## YHf5Zr10O29Cl (No. 1)
DFT-r2SCAN results
D_calc: 7.00 g/cm³
cohesive energy: 7.39 eV/atom

## MgNiO3 (No. 148)
r2SCAN+U results
net magnetic moment μ: 0.00 μ_B/atom

## Zr4Si5Se (No. 63)
DFT-r2SCAN results
formation energy: -0.94 eV/atom

## HoPdSb (No. 186)
DFT-HSE06 results
remark: 4f levels left out
calculated energy band gap: 0.00 eV

## chalcopyrite CuAlSe2 (No. 122)
r2SCAN+rVV10 results
D_calc: 4.83 g/cm³
ΔE vs. competing phases: -35 meV/atom
cohesive energy: 4.06 eV/atom
expt.: density = 4.7 g/cm³ (chalcopyrite)

## α-Cu(NO3)2
r2SCAN+U+rVV10 results
volume per atom: 12.4 Å³/atom
expt.: volume = 12.92 Å³/atom (diffraction)

## MgZnAlO2(BO3) (No. 55), (001) slab
DFT-r2SCAN results
ionization potential (IP): 6.10 eV

## Sc3AlO6 (No. 148)
DFT-HSE06 results
calculated smallest valence-to-conduction band separation at the same k-point: 6.35 eV
D_calc: 3.91 g/cm³
ΔE vs. competing phases: -1 meV/atom

## TiSi39C40 (No. 6), (010) slab
DFT-r2SCAN results
remark: on the TiSi3C4 side of (010), C next to Ti, H to C
adsorption energy ΔE_ads of CH4 dissociated into neighboring fragments, calculated with r2SCAN: -0.65 eV

## Hf6C5 (No. 12)
DFT-r2SCAN results
formation energy: -1.04 eV/atom

## Ba2MnO3 (No. 15)
r2SCAN+U results
D_calc: 5.86 g/cm³
ΔE vs. competing phases: -20 meV/atom

## BaSrTeO5 (No. 62)
DFT-r2SCAN results
calculated energy band gap: 2.56 eV

## R-Nb2O5 (C2/m)
a learned potential, on slabs that it relaxed and DFT didn't results
average surface energy of the equilibrium crystal shape from slabs relaxed with a machine-learned potential rather than DFT: 0.88 J/m2
percentage area of the dominant form in the equilibrium habit, from slabs optimised with a machine-learned interatomic potential and not DFT: 26 %
equilibrium crystal shape (ECS) flatness (slabs relaxed by ML potential, not DFT): 1.3
elongation of the Wulff polyhedron based on surface slabs relaxed by a machine-learned force field instead of DFT: 1.17
sphericity Ψ of the Wulff construction from slabs optimized with a machine-learned interatomic potential and not with DFT: 0.91

## BiSc(BO3)2 (No. 148)
DFT-HSE06 results
calculated smallest valence-to-conduction band separation at the same k-point: 5.29 eV
calculated band gap with SOC: 4.26 eV
D_calc: 5.41 g/cm³
ΔE vs. competing phases: 1 meV/atom

## CaIr2As2 (No. 154)
DFT-HSE06 results
calculated smallest valence-to-conduction band separation at the same k-point: 0.67 eV
calculated band gap with SOC: 0.53 eV

## Re6GaAs13 (No. 160)
DFT-r2SCAN results
compression modulus: 177 GPa

## TiTcSi (P-62m), (10-11) surface
DFT-r2SCAN results
surface formation energy: 2.80 J/m2

## Mg3Pt17Ga4 (No. 89), (001) slab
DFT-r2SCAN results
surface formation energy: 1.73 J/m2

## NiPdAl2 (No. 123)
DFT-r2SCAN results
D_calc: 7.01 g/cm³
ΔE vs. competing phases: 27 meV/atom
cohesive energy: 4.76 eV/atom
DOS at the Fermi level: 0.34 per eV per atom

## TiNiCu2 (I4/mmm)
DFT-r2SCAN results
formation energy: -0.18 eV/atom

## Fe2O3 (C2/m)
r2SCAN+U results
volume per atom: 10.9 Å³/atom
expt.: Fe2O3 (R-3c): volume = 10.06 Å³/atom (diffraction)

## Bi4Sc4TiSn3O24 (Cmm2)
r2SCAN+rVV10 results
net magnetic moment μ: 0.00 μ_B/atom

## YAl3Te6 (P-31c)
r2SCAN+rVV10 results
net magnetic moment μ: 0.00 μ_B/atom

## Cu2HfI6 (No. 7), (100) slab
r2SCAN+rVV10 results
surface formation energy: 0.10 J/m2